Computed values

- H1 Na1 Te1 in P2_1/m, monoclinic: AM05 lowest ω_opt(Γ) (< 0 if imaginary) 43.06 cm-1
- Cs3 Nb1 Se1 Te3 in R3m, rhombohedral: PBEsol+DMFT largest screened d-shell local moment in the paramagnetic phase 0.022 μ_B, largest instantaneous d-shell magnetic moment 1.698 μ_B
- β-divanadium pentoxide, +1.2% [100] uniaxial strain: r2SCAN+D3(BJ) calculated minimum direct energy gap 2.151 eV; vs measured: unstrained V2O5 (Pmmn): smallest direct gap 2.3 eV (powder, diffuse reflectance)
- SrZn2Cl6 in C2/m: r2SCAN+D4 average volume per atom 27.3 Å³/atom
- CsCdBiBr6 in P312: GGA-PBEsol average volume per atom 40.6 Å³/atom
- HgMn3STe3 in C2: GGA-PBEsol magnetization M 0.00 μ_B/atom
- Hf2 N3 Y1 in P-3m1, trigonal, under uniaxial strain of +2% in the [0001] direction, other dimensions fixed: DFT-LDA N(E) within ~0.2 eV of E_F 0.264 states/eV per atom
- B2 RhIn, +1.6% (110) biaxial strain: WC N(E) within ~0.2 eV of E_F 0.588 states/eV per atom, average band velocity magnitude at E_F 4.097 10⁵ m/s
- Ga1 In1 S1 Te1 in P-3m1, trigonal, -0.5% (0001) biaxial strain: PET-MAD-S 1.6+D3(BJ) (machine-learned potential) average volume per atom 27.8 Å³/atom
- Al1 C2 Hf2 In1 Sc4 in I4/mmm, tetragonal: SCAN+rVV10 N(E) within ~0.4 eV of E_F 0.379 states/eV per atom, alloy formation enthalpy from the P4/mmm parent compounds Sc2HfInC and Sc2HfAlC 0.675 meV atom⁻¹
- Ru2Rh in R32: rMS-RPBEl N(E) within ~0.2 eV of E_F 0.836 states/eV per atom
- Be2ZnCdSe4 in Pm: HSE calculated minimum direct energy gap 2.836 eV
- Al2 As1 In2 P3 in P-4m2, tetragonal, +3% [110] uniaxial strain: GFN1-xTB (tight binding) strain energy 3.595 meV atom⁻¹, uniaxial stress (tension positive) 1.675 GPa
- Cd2PbS2Te in Imm2, on the lattice of Cd2HgS2Te: HSE calculated band-gap energy 1.66 eV
- Hf2CSn MAX phase in P63/mmc, +2.25% shear strain between [1-100] and [0001]: r²SCAN average nearest-neighbor distance 2.459 Å, minimum first-shell coordination distance d_min of Hf 2.271 Å, longest Hf–neighbour distance in the first coordination sphere 2.290 Å
- Ba3 Se1 Te2 in Immm, orthorhombic: HSE calculated band-gap energy 2.38 eV
- I2 K1 Tl1 in R3m, rhombohedral: LAK calculated band-gap energy 3.29 eV
- Se3 Te1 Zn4 in Cm, monoclinic: N12 average electron effective mass 0.10 m_e
- Mg1 Rh4 Y1 in F-43m, cubic: HSE (remark: doubtful: it includes the strain energy of another functional's geometry) E_f -0.63 eV/atom
- Br6 Tl2 Zr1 in R-3, rhombohedral: r²SCAN (remark: doubtful: it includes the strain energy of another functional's geometry) E_f -1.51 eV/atom
- Al1 O1 P1 S3 in P1, triclinic: GGA-PBEsol bulk modulus B_0 26 GPa
- LaCdSi2 in P-3m1: SCAN N(E) within ~0.2 eV of E_F 0.367 states/eV per atom
- Bi1 Cu1 O4 in Cmmm, orthorhombic, +0.5% (001) biaxial strain: HISS (remark: doubtful: it relaxed to a cell whose proportions differ from the given one's by over 8%) lowest ω_opt(Γ) (< 0 if imaginary) -469.5 cm-1
- diamond-structure elemental lead: r²SCAN average volume per atom 42.0 Å³/atom; vs measured: Pb (Fm-3m): volume 30.33 Å³/atom (diffraction)
- In1 N4 Sc2 Y1 in I-4m2, tetragonal: GGA-PBEsol bulk modulus B_0 188 GPa
- In2 Nb1 Ti1 in P4/mmm, tetragonal: PBEsol+DMFT largest screened d-shell local moment in the paramagnetic phase 0.181 μ_B, largest instantaneous d-shell magnetic moment 1.731 μ_B, quasiparticle mass renormalization 1.204
- Li2 Pt1 S2 in Cmc2_1, orthorhombic: evGW0@PBEsol calculated minimum direct energy gap 2.633 eV
- CoPtSi2 in Pmn21: vdW-DF-cx (remark: doubtful: it includes the strain energy of another functional's geometry) E_f -0.61 eV/atom
- Ag1 Ni1 Te1 in F-43m, cubic: PBEsol+DMFT largest screened d-shell local moment in the paramagnetic phase 0.166 μ_B, largest instantaneous d-shell magnetic moment 0.963 μ_B, quasiparticle mass renormalization 1.534
- Co1 Ni1 O2 in R-3m, rhombohedral: r²SCAN average volume per atom 9.4 Å³/atom
- In1 Mg5 Si1 in P4/mmm, tetragonal: SevenNet-0 (machine-learned potential) E_f -0.02 eV/atom
- Ca2Al2Se5 in P-3m1: HSE06+D3 average volume per atom 26.0 Å³/atom